Q: What does HSE06 give for monoclinic InAl$_2$Sc$_3$N$_6$ in C2/m?
A: The calculated smallest direct gap is 1.962 eV.

Q: What does PBE give for orthorhombic Cr$_2$OTeCl$_2$ in Pmm2 (constrained to the Cr$_2$OTeBr$_2$ lattice)?
A: The magnetic moment is 1.09 μB per atom.

Q: What does AM05 give for cubic Ni$_2$Hf in Fd-3m (constrained to the HfZn$_2$ lattice)?
A: The density of states within about 0.2 eV of the Fermi level is 0.644 states/eV per atom and the largest spin moment on one atom is 0.000 μB.

When MgTiO3 (R-3) is measured, the volume is 10.26 Å³/atom (diffraction).
Task: estimate the PBEsol+U result for MgTiO3 in R3m.
Answer: volume 11.7 Å³ per atom

Task: estimate the PBE result for rhombohedral barium hexafluorostannate in R-3.
Answer: volume 22.8 Å³ per atom

Q: What does PBE give for orthorhombic Be$_3$HgCdSe$_5$ in Imm2 (uniaxial [100] strain of -1.2%)?
A: The hole mass (harmonic mean over directions) is 0.301 m_e, the energy relative to the unstrained cell is 0.807 meV/atom and the uniaxial stress, positive in tension is -0.994 GPa.

Q: What does PET-OMAD-S (machine-learned potential) give for tetragonal Sn$_3$CaSe$_2$S$_2$ in P4/mmm ((001) in-plane biaxial strain of -1%)?
A: The energy relative to the unstrained cell is 2.255 meV/atom and the mean in-plane stress, positive in tension is -1.509 GPa.

Q: What does PBEsol give for orthorhombic NaAs in P2$_1$2$_1$2$_1$ (at 4 GPa) (remark: doubtful: the cell may not be fully relaxed)?
A: The lattice constant b is 5.915 Å and the lattice constant c is 10.03 Å.

Task: estimate the GFN1-xTB (tight binding) result for hexagonal B$_6$N$_5$As in P-6m2 (remark: doubtful: it relaxed to a cell whose proportions differ from the given one's by over 8%).
Answer: volume 10.2 Å³ per atom

Q: What does PBE give for a two-dimensional (2D) nanosheet of tin monoselenide?
A: The calculated band gap is 0.96 eV.

Q: What does PBEsol give for InAlN2 in P3m1?
A: The volume is 12.9 Å³ per atom.

Q: What does PBE give for trigonal NbRuN$_2$ in P3m1 (at 6 GPa)?
A: The density of states within about 0.2 eV of the Fermi level is 0.385 states/eV per atom and the mean Fermi velocity is 5.348 10⁵ m/s.

Task: estimate the LDA result for trigonal SnGeSe$_4$ in P-3m1.
Answer: density of states within about 0.2 eV of the Fermi level 0.306 states/eV per atom, shear modulus (Hill average) 19.09 GPa, Young's modulus (Hill average) 49.58 GPa, elastic constant C11 116.3 GPa, elastic constant C12 40.78 GPa and elastic constant C13 27.76 GPa

Q: What does PBE give for tetragonal bismuth sodium titanate in P4mm?
A: The volume is 13.3 Å³ per atom.

Task: estimate the GLLB-SC result for orthorhombic CsGeI$_2$Br in Pmmm.
Answer: hole mass (harmonic mean over directions) 0.412 m_e

Measurements on InTe (tetragonal TlSe-type, I4/mcm) find a band gap of 0.4 eV (77 K, scanning tunnelling spectroscopy).
Task: estimate the HSE06@PBE result for monoclinic indium monotelluride in C2/m (remark: doubtful: the step to a band edge, which was taken from another method's bands, may not hold here).
Answer: calculated band gap 0.48 eV